DFT results

ordered Mg$_{0.5}$Zn$_{0.5}$BeSeS in P2, monoclinic by mBEEF (remark: doubtful: the cell isn't fully relaxed) -> enthalpy of formation -1.03 eV atom⁻¹
F in I4/m, tetragonal, at 2 GPa by PET-OMat-S+D3(BJ) (machine-learned potential) -> lowest optical-branch frequency at the BZ center (negative for an imaginary mode) -51.59 cm⁻¹
MoSi in P4/nmm, tetragonal by HISS -> lowest optical-branch frequency at the BZ center (negative for an imaginary mode) 239.1 cm⁻¹
Li$_5$InF$_8$ in I-4m2, tetragonal by DFT (r2SCAN) -> bulk modulus B$_0$ 84 GPa
SrAl$_2$S$_4$ in I422, tetragonal, +0.8% biaxial strain in the (110) plane by DSH -> calculated E$_{gap}$ 5.88 eV
ScCu4Ga in F-43m by TM -> enthalpy of formation -0.28 eV atom⁻¹
MgThN2 in Pmmn by rVV10+SOC -> volume 16.2 Å³/atom
Nb$_5$Mn in Cmmm, orthorhombic by DFT-PBEsol -> bulk modulus B$_0$ 195 GPa
ordered Hf$_{0.5}$Ti$_{0.5}$GeO$_4$ in I-4, tetragonal, at 8 GPa by DFT (r2SCAN) -> lowest optical-branch frequency at the BZ center (negative for an imaginary mode) 154.1 cm⁻¹, average high-frequency dielectric constant 5.110, static refractive index n(0) averaged over directions 2.260, signed birefringence (n$_ε$ − n$_ω$) -0.080
MnCo in Cmmm, orthorhombic by PET-OMat-S (machine-learned potential) (remark: not the ground state) -> lowest optical-branch frequency at the BZ center (negative for an imaginary mode) 172.5 cm⁻¹
LaZnSn$_2$Si in I4mm, tetragonal by DFT-PBEsol -> DOS within ~0.2 eV of E$_F$ 0.372 states/eV per atom, c$_{11}$ 105.5 GPa, c$_{12}$ 51.06 GPa, c$_{13}$ 44.46 GPa, c$_{33}$ 120.9 GPa, c$_{44}$ 16.50 GPa
Ni$_2$B in I4/mcm, tetragonal, -1.2% uniaxial strain along [001] by PET-OMAD-S (machine-learned potential) -> total energy per atom referenced to zero strain 1.073 meV/atom, uniaxial stress σ (positive in tension) -3.382 GPa
Au$_3$Ag in Pmm2, orthorhombic, at 1.5 GPa by EAM (force field) -> lowest optical-branch frequency at the BZ center (negative for an imaginary mode) 53.11 cm⁻¹
AuAgCu$_2$ in I4/mmm, tetragonal by MVS -> calculated E$_{gap}$ 0.00 eV
V$_3$GaO$_8$ in Cm, monoclinic by r²SCAN+D3(BJ) -> magnetization M 0.17 Bohr magnetons per atom
CrB$_4$ in Immm, orthorhombic, -1.6% biaxial strain in the (001) plane by vdW-DF3-opt1 -> volume 7.1 Å³/atom; vs experiment: unstrained CrB4 (Immm): volume = 7.48 Å³/atom (293 K, diffraction)
K2Li2Cd2Se3S in C2, on the lattice of Rb2Li2Cd2Se3S by HISS+SOC -> calculated E$_{gap}$ 2.76 eV
SnGeSi$_4$ in P3m1, trigonal, at 4 GPa by GW (G0W0@r²SCAN) -> calculated direct gap E$_g$,dir 1.121 eV
Rb$_2$AgTeH in P4/mmm, tetragonal by r²SCAN+rVV10 -> volume 29.3 Å³/atom
Ba2HfS4 in I4/mmm by DFT (LDA) -> calculated direct gap E$_g$,dir 0.687 eV
ScAgCuAl in F-43m, cubic by DFT (LDA) (remark: without LO-TO splitting) -> highest Γ-point phonon frequency 268 cm⁻¹
K2CdGeSe4 in I-42m by DFT-PBEsol -> bulk modulus B$_0$ 24 GPa
BaCu$_2$GeS$_3$Se in P1, triclinic, +2% biaxial strain in the (100) plane by DFT (r2SCAN) -> total energy per atom referenced to zero strain 4.702 meV/atom, mean in-plane normal stress in the tension-positive convention 1.599 GPa
wolframite-type ScTaO$_4$ in P2/c, monoclinic, -1% uniaxial strain along [010] by DFT (r2SCAN) -> calculated E$_{gap}$ 4.65 eV